Crystal & Symmetry & Case & Method & Remark & Result & experiment \\
\hline
DyPdAuSi2 & No. 119 & - & DFT (r2SCAN) & - & density 9.91 g/cc; formation energy ΔEcp relative to the most competing phases -16 meV/atom; electronic density of states at the Fermi level N(EF) 0.29 per eV per atom & - \\
ErBi3O6 & No. 148 & - & hybrid DFT (HSE06) & 4f levels left out & calculated Eg 3.6 eV & - \\
La2Rh3Ga & No. 166 & - & DFT (r2SCAN) & - & magnetic moment 0.0 μB/atom & - \\
Zn2PN3 (100) & No. 36 & atoms: as cut & r²SCAN+rVV10 & - & IE (semilocal DFT) 4.41 eV; electron affinity χ from a semilocal functional 1.28 eV & - \\
GaCrO3 & R-3 & - & r²SCAN+U & - & maximum on-site magnetic moment 2.43 μ_B; spontaneous magnetization 0.00 T; ferromagnetic stabilization energy relative to the lowest competing magnetic order -37 meV per magnetic atom & - \\
CdO & Fm-3m & interstitial H & the study of a defect (r²SCAN, against HSE06's band edges) & - & E_f(defect) at EF = (EV + EC)/2 for the most favorable chemical potentials -0.17 eV & - \\
CaAl2Se4 & Cccm & - & hybrid DFT (HSE06) & - & volume per atom 25 Å³ per atom & - \\
Co3Pt & Pm-3m & (221) surface & DFT (r2SCAN) & - & surface energy γ 2.3 J m-2 & - \\
MnZr15O32 & No. 1 & - & PBE0 & the magnetic order is undecided & magnetic moment 0.1 μB/atom & - \\
Tl5Nb2S4Cl9 & Immm & - & r²SCAN+rVV10 & - & volume per atom 26 Å³ per atom & - \\
CsCl-type MgRh & Pm-3m & - & DFT (r2SCAN) & - & volume per atom 15 Å³ per atom & volume 14.88 Å³/atom (diffraction) \\
Pd3Te4 & No. 166 & - & vdW-DF-cx & - & E_form -0.3 eV atom⁻¹ & - \\
Th5GeSe4 & Immm & - & DFT (r2SCAN) & - & E_form -1.6 eV atom⁻¹ & - \\
Na3AlP2 & No. 72 & - & derived from HSE06, and from the study of doping limits (r²SCAN+rVV10, against HSE06's band edges) & - & energy span from the hole-doping limit to the electron-doping limit 1.89 eV & - \\
ZrNi2Si2 (105) & No. 139 & NM calculation & DFT (r2SCAN) & - & WF 4.1 eV & - \\
MgAl2Te4 & I-4 & - & hybrid DFT (HSE06) & - & calculated Eg 2.9 eV & - \\
KAuCd3 & Cmcm & - & DFT (r2SCAN) & - & magnetic moment 0.0 μB/atom & - \\
TbTiO3 & Pnma & - & DFT (r2SCAN) & - & density 7.31 g/cc & - \\
Mg2CdSe3 & No. 9 & - & NEVPT2 & - & Co²⁺ ⁴A_2 → ⁴T_1(F) transition energy 0.696 eV; Co²⁺ ⁴T_1(P) band position 2.27 eV & - \\
CsTe2O6 & R-3m & - & DFT (r2SCAN) & no self-trapped carrier was found & energy gain on self-trapping of an excess electron 0.00 eV; electron self-trapping energy at a metal or metalloid site 0.00 eV & - \\
Li3TaO4 (100) & No. 13 & - & band alignment in G0W0 (on r²SCAN's bands) & about 0.5 eV more on a face of like energy & ionisation potential of the most stable crystal face from one-shot GW 7.36 eV; EA (G0W0, most stable surface) 0.16 eV & - \\
Ba2GeN & No. 62 & - & DFT (r2SCAN) & - & E_form -0.7 eV atom⁻¹ & - \\
ZnIn4P4S & No. 160 & phosphorus antisite on the sulfur site (P(S)) & the study of a defect (r²SCAN+rVV10, against HSE06's band edges) & - & E_f(defect) at EF = (EV + EC)/2 for the most favorable chemical potentials -0.17 eV & - \\
Cs2Zn3Te4 & No. 72 & - & hybrid DFT (HSE06) & - & calculated Eg (direct) 2.67 eV; calculated band gap including spin-orbit coupling 2.34 eV & - \\
La3Pt2Cu & No. 62 & - & DFT (r2SCAN) & - & shear modulus G 15 GPa; modulus of elasticity 42 GPa & - \\
Bi3OTe3 & P63/m & - & r²SCAN+rVV10 & - & calculated Eg 0.0 eV & - \\
Ni5Pt6Sn & No. 71 & - & DFT (r2SCAN) & - & maximum on-site magnetic moment 1.00 μ_B; spontaneous magnetization 0.40 T; magnitude of the spin polarisation P at the Fermi energy 64 %; ferromagnetic stabilization energy relative to the lowest competing magnetic order 18 meV per magnetic atom & - \\
stannite Cu2ZnSiTe4 & No. 121 & temperature: 300, doping: 20 & r²SCAN with spin-orbit coupling & - & electron conductivity effective mass m*c (n = 10²⁰ cm⁻³, T = 300 K) 0.28 m_0; n-type PF_max (300 K, τ = 10 fs) 4.3 μW/(cm K²); maximum n-type power factor along the best axis at 300 K (τ = 10 fs) 4.8 μW/(cm K²); inertial (conductivity) effective mass at 300 K with 10²⁰ holes/cm³ 0.48 m_0; maximum p-type power factor at 300 K (τ = 10 fs) 5.2 μW/(cm K²); p-type PF_max (best axis, 300 K, τ = 10 fs) 5.4 μW/(cm K²) & - \\
Rb2MgBr4 & I4/mmm & (211) surface & r²SCAN+rVV10 & - & surface energy γ 0.3 J m-2 & - \\
K2MgSiO4 & No. 29 & - & DFT (r2SCAN) & - & self-trapped hole (STH) level above Ev 2.17 eV; self-trapping energy of the hole polaron 0.85 eV & - \\
CrB-type ScGa & - & - & DFT-PBEsol & - & mean linear thermal expansion coefficient at 300 K (full QHA, PBEsol) 11.6 ×10⁻⁶ K⁻¹; degree of cancellation of the positive part of the thermal expansion by negative-γ phonon modes at 300 K with the PBEsol functional 2 % & - \\
ZrRh (111) & No. 63 & - & DFT (r2SCAN) & - & surface energy γ 1.8 J m-2 & - \\